Computed values

Within SevenNet-l3i5 (machine-learned potential), Sr2ZnReO6 (Fm-3m) is found to have a volume of 12.9 Å³/atom. In experiments on Sr2ZnReO6 (I4/m), the volume is 12.46 Å³/atom (diffraction).

SrCaHfSnO6 (#216) was studied in DFT-PBEsol, where its volume equals 13.4 Å³/atom.

beta-nickel monoaluminide (biaxially strained by -0.75% in the (001) plane) was studied in MACE-MPA-0 (machine-learned potential), where its volume equals 12.0 Å³/atom. Experimentally, unstrained NiAl (Pm-3m) has a volume of 11.96 Å³/atom (diffraction).

Ta3WSi2 (#5) was studied in PET-MAD-S 1.6 (machine-learned potential), where its volume equals 15.5 Å³/atom.

Within DFT-PBE, Pb3HfTi2O9 (#164) (biaxially strained by -3% in the (10-10) plane) is found to have a volume of 12.8 Å³/atom.

LuCu2Li (#225) was studied in PET-OMAD-S (machine-learned potential), where its volume equals 16.3 Å³/atom.

Within DFT-PBE, 10H-zinc monosulfide (biaxially strained by +1.6% in the (0001) plane) is found to have a volume of 20.6 Å³/atom. Measurements on unstrained ZnS (10-layer polytype, P63mc) find a volume of 19.76 Å³/atom (diffraction).

ordered PbZr0.5Ti0.5O3 (#25) was studied in SevenNet-l3i5 (machine-learned potential), where its volume equals 14.5 Å³/atom.

Within WC, caesium-I is found to have a volume of 110.7 Å³/atom. In experiments on it, the volume is 110.45 Å³/atom (5 K, diffraction).

Co7PtPd6 (#123) was studied in EAM (force field), where its volume equals 13.1 Å³/atom.

Within DFT-r2SCAN, Sr2RuTaO6 (#123) (biaxially strained by +0.8% in the (001) plane) is found to have a volume of 13.0 Å³/atom.

TiTa (#65) was studied in r2SCAN+SOC, where its volume equals 17.5 Å³/atom.

beta-gallium sesquiselenide (#9) (biaxially strained by -0.75% in the (001) plane) was studied in PET-MAD-S 1.6 (machine-learned potential), where its volume equals 24.9 Å³/atom. Experiment gives unstrained Ga2Se3 (Cc) a volume of 24.56 Å³/atom (diffraction).

Ba2FeSnO6 (#47) was studied in DFT-PBEsol, where its volume equals 13.2 Å³/atom.

Al2TeS (Fmmm) was studied in DFT (LDA), where its volume equals 23.4 Å³/atom.

ordered Hf0.25Zr0.25Ti0.5GeSi (#21) (uniaxial strain ε = +1.5% along [010]) was studied in DFT-r2SCAN, where its volume equals 16.2 Å³/atom.